Calculated properties

We ran DFT (r2SCAN) on tetragonal intermetallic Ru$_2$Al$_3$ in I4/mmm and found that its e-ph resistivity at 300 K (I ∥ ab) is 6.430 μΩ cm, its c-axis electron-phonon resistivity at 300 K is 21.37 μΩ cm, its electron-phonon coupling parameter is 0.163 and its electronic mean free path ℓ at 300 K is 22.02 nm. When cubic Ta in Im$\bar{3}$m ((001) in-plane biaxial strain of -1.5%) is calculated with DFT (r2SCAN), the e-ph resistivity at 300 K (I ∥ ab) is 13.62 μΩ cm, the c-axis electron-phonon resistivity at 300 K is 14.49 μΩ cm, the electron-phonon coupling parameter is 1.011 and the electronic mean free path ℓ at 300 K is 3.442 nm. As measured, unstrained Ta (Im-3m) has a resistivity of 13.4 μΩ cm (293 K) and an electron–phonon coupling constant of 0.65 (by McMillan's formula, from Tc and Debye temperature, mu* = 0.13). As measured, unstrained Ta (bcc, Im-3m) has a resistivity of 12.45 μΩ cm (298 K). We ran DFT (PBEsol) on 9R Li in R$\bar{3}$m and found that its e-ph resistivity at 300 K (I ∥ ab) is 10.33 μΩ cm, its c-axis electron-phonon resistivity at 300 K is 10.05 μΩ cm, its electron-phonon coupling parameter is 0.385 and its electronic mean free path ℓ at 300 K is 10.09 nm. As measured, Li (bcc, Im-3m) has a resistivity of 9.3 μΩ cm (295 K). As measured, Li (phase not stated) has an electron–phonon coupling constant of 0.41 (empirical, from tunnelling, Tc and specific heat). We ran DFT (PBEsol) on fluorite-type AuGa$_2$ (+1.5% strain applied along the [001] axis) and found that its e-ph resistivity at 300 K (I ∥ ab) is 9.785 μΩ cm, its c-axis electron-phonon resistivity at 300 K is 9.281 μΩ cm, its electron-phonon coupling parameter is 0.518 and its electronic mean free path ℓ at 300 K is 11.40 nm. Experiment gives unstrained AuGa2 (Fm-3m) a resistivity of 13 μΩ cm (295 K, quoted from Jan et al.). Experiment gives unstrained AuGa2 (fluorite, Fm-3m) an electron–phonon coupling constant of 0.442 (single crystal, by McMillan's formula, from measured Tc, assuming mu* = 0.1). When Lu in P63/mmc (+2% uniaxial strain along [0001]) is calculated with DFT (r2SCAN), the e-ph resistivity at 300 K (I ∥ ab) is 85.79 μΩ cm, the c-axis electron-phonon resistivity at 300 K is 37.12 μΩ cm, the electron-phonon coupling parameter is 0.720 and the electronic mean free path ℓ at 300 K is 2.043 nm. Experiment gives unstrained Lu (P63/mmc) a resistivity of 76.6 μΩ cm (in the basal plane, 295 K, handbook value), a resistivity of 34.7 μΩ cm (single crystal, along c, 298 K) and an electron–phonon coupling constant of 0.31. When trigonal intermetallic PtCuAl$_3$ in P3m1 (at the lattice parameters of NiCuAl$_3$) is calculated with DFT (PBEsol), the e-ph resistivity at 300 K (I ∥ ab) is 6.345 μΩ cm, the c-axis electron-phonon resistivity at 300 K is 8.091 μΩ cm, the electron-phonon coupling parameter is 0.185 and the electronic mean free path ℓ at 300 K is 23.43 nm. When gamma-CuTi-type ZrAg (under 9 GPa) is calculated with DFT (PBEsol), the e-ph resistivity at 300 K (I ∥ ab) is 12.08 μΩ cm, the c-axis electron-phonon resistivity at 300 K is 13.17 μΩ cm, the electron-phonon coupling parameter is 0.257 and the electronic mean free path ℓ at 300 K is 10.36 nm. When tetragonal Pt$_2$Si is calculated with DFT (r2SCAN), the e-ph resistivity at 300 K (I ∥ ab) is 4.663 μΩ cm, the c-axis electron-phonon resistivity at 300 K is 3.552 μΩ cm, the electron-phonon coupling parameter is 0.268 and the electronic mean free path ℓ at 300 K is 35.91 nm. When Pt2Si (I4/mmm) is measured, the resistivity is 35.2 μΩ cm (film, 295 K, four-point probe).